DFT results

MoNbS3Se, two-dimensional structure, uniaxial strain of -1.5% parallel to the shortest primitive vector
functional: GFN1-xTB (tight binding)
average DOS within approximately ±0.2 eV of the Fermi level: 0.802 states/eV per atom
strain energy: 1.305 meV atom⁻¹
in-plane uniaxial stress (+ tensile, − compressive): -1.028 N/m

CdBeSSe (space group P3m1)
functional: RPBE+U
harmonic average of the effective mass of holes over crystal directions: 0.392 mₑ

Co2S6Ta9 (space group P-62m, No. 189)
functional: GGA-PBEsol
calculated VBM–CBM gap: 0.0 eV

Co3Cu3V2 (space group C2/m, No. 12), -3% [001] uniaxial strain
functional: GGA-PBEsol
average volume per atom: 11 A^3/atom

Heusler FeCo2In (space group Fm-3m), -1% uniaxial strain along [111]
functional: PET-OMat-S (machine-learned potential)
average volume per atom: 13 A^3/atom
experimental value: unstrained FeCo2In (Fm-3m): volume 11.67 Å³/atom (diffraction)

GeO6Si2 (space group C2, No. 5), -2.4% [100] uniaxial strain
functional: HSE
calculated direct band gap: 6.747 eV

cubic perovskite strontium titanium oxide, pressurized to 20 GPa
functional: LDA
remark: doubtful
harmonic average of the effective mass of holes over crystal directions: 1.036 mₑ

Al5AsIn2P2Sb4 (space group Cm, No. 8), -1% [100] uniaxial strain
functional: GGA-PBEsol
average volume per atom: 27 A^3/atom

AlBNSb (space group Pmc21, No. 26)
functional: GGA-PBE
remark: without LO-TO splitting
highest-frequency Γ mode without LO–TO splitting: 962 cm⁻¹

NaNiO7V2 (space group P2/c, No. 13)
functional: PBE+U
unit cell dimension a: 8.450 Å
length of lattice vector b: 4.924 Å
unit cell dimension c: 6.930 Å
conventional-cell β: 113.7 deg

CMoN2Ti2 (space group P-3m1, No. 164), +1.6% [1-100] uniaxial strain
functional: GGA-PBEsol
average DOS within approximately ±0.4 eV of the Fermi level: 0.404 states/eV per atom
strain energy: 3.130 meV atom⁻¹
applied uniaxial stress (σ > 0 for tension): 6.665 GPa

AgB2LiSi2 (space group P-3m1, No. 164)
functional: optB88-vdW
calculated VBM–CBM gap: 0.0 eV

CoF7HfRb (space group Cmcm, No. 63)
functional: PBE+U
average volume per atom: 15 A^3/atom

Mo4SSe7, two-dimensional structure, -1% equibiaxial in-plane strain
functional: PW91
harmonic average of the effective mass of holes over crystal directions: 0.690 mₑ

Al5CuIr (space group P-6m2, No. 187), under biaxial strain of +4.5% in the (0001) plane, other dimensions fixed
functional: GGA-PBE
remark: doubtful
strain energy: 36.19 meV atom⁻¹

CSi3Sn4 (space group Pm, No. 6)
functional: revTPSS
formation enthalpy: 0.2 eV atom⁻¹